First-principles data

We ran r2SCAN+rVV10 on Bi2CdO2Se2 (P4_2/nmc, No. 137) and found that its bulk modulus B is 79 GPa. We ran r2SCAN on beta-HgB4O7 and found that its phononic thermal conductivity κ_ph parallel to the crystallographic a axis at 300 K from the BTE at the r2SCAN level is 4.44 W/(m·K), its b-axis lattice thermal conductivity at 300 K from the Boltzmann transport equation with r2SCAN is 9.39 W/(m·K), its lattice thermal conductivity along [001] at 300 K obtained by solving the BTE with r2SCAN force constants is 8.14 W/(m·K), its thermal-conductivity-weighted median phonon mean free path at 300 K from r2SCAN BTE calculations is 7.5 nm, its isotropic average of the lattice thermal conductivity tensor at 300 K without isotopic disorder (phonon Boltzmann equation, r2SCAN meta-GGA) is 7.55 W/(m·K) and its four-phonon scattering fraction for heat-carrying modes at 300 K from the Boltzmann transport equation with r2SCAN is 9.4 %. When Al4SiC4 (Pnma, No. 62) is calculated with r2SCAN+rVV10, the bulk modulus B is 182 GPa. When Al4SiC4 (P63mc) is measured, the bulk modulus is 182 GPa (powder, 295 K, energy-dispersive synchrotron X-ray diffraction to 6 GPa). We ran r2SCAN on YMn2O6 (P-31m, No. 162) and found that its bulk modulus B is 173 GPa. We ran r2SCAN on NaAsTeO6 (P-31c, No. 163) and found that its max. principal κ_L (300 K, BTE, r2SCAN) is 18.90 W/(m·K). When Ga2AlN3 (Imm2) is calculated with r2SCAN, the CBM effective mass is 0.24 m0. When Na3Pd2O4 (Cmcm, No. 63) (gap: own) is calculated with Meep, on r2SCAN, the best focus (BF) difference between two pitches on the photomask is 6.7 nm and the dense-line contrast of the mask is 97.5 %. We ran r2SCAN with independent particles and r2SCAN's gap, where absorption reaches 1 per μm on willemite-type Zn2GeO4 (gap: own, wavelength: 589, thickness: 500) and found that its photon energy at which the absorption coefficient reaches 1 μm⁻¹ is 2.80 eV. We ran r2SCAN on Nb2MnFe3 (P6_3/mmc, No. 194) and found that its heat of formation is -0.03 eV per atom. We ran r2SCAN, from the Fermi surface on Sc2RuCu (P4/mmm) and found that its ⟨ω_p⟩ is 5.16 eV. We ran HSE06+D3 on Sr2SCl2 (P-3m1, No. 164) and found that its heat of formation is -2.65 eV per atom. We ran Boltzmann equation in the hybrid HSE06 on Cu2CdO4 (I4_1/a, No. 88) and found that its relative coherence contribution to the lattice thermal conductivity at 300 K (BTE, HSE06) is 5.44 %, its ratio of κ_L along the most conductive direction to that along the least conductive at 300 K (Boltzmann transport, HSE06) is 1.46, its HSE06 Boltzmann-transport lattice thermal conductivity κ_l along the poorest-conducting direction at 300 K is 6.14 W/(m·K), its HSE06-BTE average phonon linewidth normalized by frequency at 300 K is 1.58 % and its directionally averaged HSE06 κ_L at 300 K is 7.07 W/(m·K). When the (103) surface of AgMnInTe3 (I-42d, No. 122) is calculated with r2SCAN, the surface energy per unit area is 0.39 J/m². We ran isotropic Eliashberg theory in r2SCAN on Ba4CaMg3 (Pmmm) and found that its isotropic Eliashberg T_c is 0.1 K. We ran Boltzmann equation in r2SCAN+rVV10 on Cd2Sn2As3P (C2, No. 5) and found that its wave-like tunneling fraction of the lattice thermal conductivity at 300 K from the Boltzmann transport equation with r2SCAN is 1.00 %, its anisotropy factor κ_lat(max)/κ_lat(min) at T = 300 K from the BTE with the r2SCAN meta-GGA is 1.10, its worst-direction phonon thermal conductivity k_ph at 300 K (Boltzmann transport, r2SCAN) is 7.80 W/(m·K), its mean relative phonon linewidth at 300 K (dispersion-corrected r2SCAN) is 1.3 % and its orientation-averaged phonon thermal conductivity at 300 K from r²SCAN Boltzmann transport calculations is 8.20 W/(m·K). We ran r2SCAN, Reuss's bound at 300 K on ScCo2Sn2 (Pmmn, No. 59) and found that its r2SCAN Reuss-averaged bulk modulus at 300 K is 92.9 GPa.